DFT results

## Ni2GeSi [P2_1], +2.4% biaxial strain in the (001) plane
DFT-LDA results
electronic DOS in a window of about ±0.2 eV centered on the Fermi energy: 0.378 states/eV per atom

## MgZnGe2O6 [R3], +1.5% biaxial strain in the (0001) plane
DFT (PBEsol) results
relative change in the (0001) interplanar spacing: -0.950 %

## TaAs [I4_1md]
PET-OMat-S (machine-learned potential) results
Hill-averaged shear modulus GH: 94.08 GPa
Young's modulus (Voigt–Reuss–Hill average): 239.3 GPa
single-crystal elastic constant C11: 276.9 GPa
single-crystal elastic constant C12: 157.0 GPa
single-crystal elastic constant C13: 119.2 GPa
single-crystal elastic constant C33: 241.8 GPa

## Ni3Sn-type LaAl3
r2SCAN meta-GGA results
electronic DOS in a window of about ±0.2 eV centered on the Fermi energy: 0.289 states/eV per atom

## WTaSb2 [P-6m2]
MACE-MPA-0 (machine-learned potential) results
volume per atom: 20 Å3/atom

## NbAs [I41md]
r2SCAN meta-GGA results
volume per atom: 18 Å3/atom
lab value: volume 17.39 Å³/atom (diffraction)

## Al2SeS, sheet, +2% biaxial strain in its plane
optB88-vdW results
frequency of the lowest Γ-point optical mode (negative values denote imaginary frequencies): 74.42 cm⁻¹

## SrSnO3 [Imma]
DFT (PBEsol) results
remark: doubtful
direction-averaged hole mass mh (harmonic mean): 1.633 m_e

## cubic antiperovskite Ba3NAs, +1% uniaxial strain along [111]
PBE0 results
calculated energy band gap: 0.9 eV

## MoSeTe, 2D form
HSE06 hybrid DFT results
remark: doubtful
electron affinity χ: 3.2 eV

## LuNi2B2C [I4/mmm], at 2 GPa
MACE-MPA-0 (machine-learned potential) results
volume per atom: 10 Å3/atom

## CdTe [Fm-3m], on the lattice of SnTe
rev-vdW-DF2 results
bulk modulus B0: 20 GPa
lab value: CdTe (6-coordinate, Fm-3m): bulk modulus 68.7 GPa (high-pressure phase)

## Na2AlInSi4O12 [C2], +2.4% biaxial strain in the (001) plane
DFT (PBE) results
first-shell Si bond distance (max.): 1.671 Å
relative change in the (001) interplanar spacing: -1.131 %

## chalcopyrite CdGeP2 [I-42d]
DFT (PBEsol) results
volume per atom: 22 Å3/atom
lab value: volume 22.15 Å³/atom (diffraction)

## GeSiO4 [P21], +3% uniaxial strain along [100]
DFT (PBE) results
volume per atom: 16 Å3/atom

## Bi2S3, 2D form
r2SCAN meta-GGA results
calculated energy band gap: 1.8 eV

## SrZrPd2Bi2 [R3m]
PET-OMat-S (machine-learned potential) results
frequency of the lowest Γ-point optical mode (negative values denote imaginary frequencies): 49.91 cm⁻¹

## cubic Rb2KFeF6, on the lattice of Rb2KScF6
WC results
largest atomic spin magnetic moment: 4.135 μ_B

## Y2In3N5 [Immm]
PET-MAD-S 1.6 (machine-learned potential) results
Hill-averaged shear modulus GH: 95.11 GPa
Young's modulus (Voigt–Reuss–Hill average): 238.3 GPa
Voigt-Reuss-Hill Poisson ratio ν_VRH: 0.253
longitudinal wave velocity of the polycrystalline aggregate: 6.270 km/s
vt (polycrystal): 3.606 km/s
ΘD (elastic): 501.4 K

## LuScO3 [Pnma], on the lattice of GdScO3
SCAN results
calculated minimum direct band gap: 4.951 eV

## HfZr3O8 [Pmmm]
DFT (PBEsol) results
remark: doubtful: it includes the strain energy of another functional's geometry
ΔEf: -3.5 eV atom⁻¹

## gamma-CuBr [F-43m]
GFN1-xTB (tight binding) results
bulk modulus B0: 51 GPa
lab value: bulk modulus 36.6 GPa (powder, high-pressure neutron diffraction)

## SnGeSi10 [Cm]
PBE0@PBE results
calculated energy band gap: 1.5 eV

## LiCoPO4 [Pnma], +1.5% uniaxial strain along [010]
SevenNet-0 (machine-learned potential) results
volume per atom: 10 Å3/atom
lab value: unstrained LiCoPO4 (Pnma): volume 10.15 Å³/atom (243 K, diffraction)

## V4FeS8 [F-43m]
HSE06 hybrid DFT results
largest atomic spin magnetic moment: 3.791 μ_B

## alpha-Al2O3 [R-3c], -3.6% biaxial strain in the (0001) plane, other dimensions held
DFT (PBE) results
effective mass of electrons: 0.41 m_e

## YLuO3 [R32], +2% biaxial strain in the (11-20) plane
SCAN results
remark: doubtful
direction-averaged hole mass mh (harmonic mean): 2.905 m_e

## AuCuSnBi [P3m1]
SevenNet-l3i5 (machine-learned potential) results
Hill-averaged shear modulus GH: 16.01 GPa
Young's modulus (Voigt–Reuss–Hill average): 44.87 GPa
single-crystal elastic constant C11: 92.46 GPa
single-crystal elastic constant C12: 66.58 GPa
single-crystal elastic constant C13: 65.81 GPa
single-crystal elastic constant C33: 101.2 GPa

## Ni3Ag [Fm-3m]
PET-OMat-S (machine-learned potential) results
single-crystal elastic constant C11: 139.3 GPa
single-crystal elastic constant C12: 173.0 GPa
single-crystal elastic constant C44: 88.29 GPa

## FeSbAs [Pmn2_1], +1% biaxial strain in the (001) plane, other dimensions held
PET-OMAD-S (machine-learned potential) results
frequency of the lowest Γ-point optical mode (negative values denote imaginary frequencies): 91.24 cm⁻¹

## GaB5N3P3 [P-6m2], at 1.5 GPa
DFT-LDA results
direction-averaged hole mass mh (harmonic mean): 0.179 m_e

## SnSiC2 [P6_3mc]
DFT-LDA results
calculated minimum direct band gap: 2.423 eV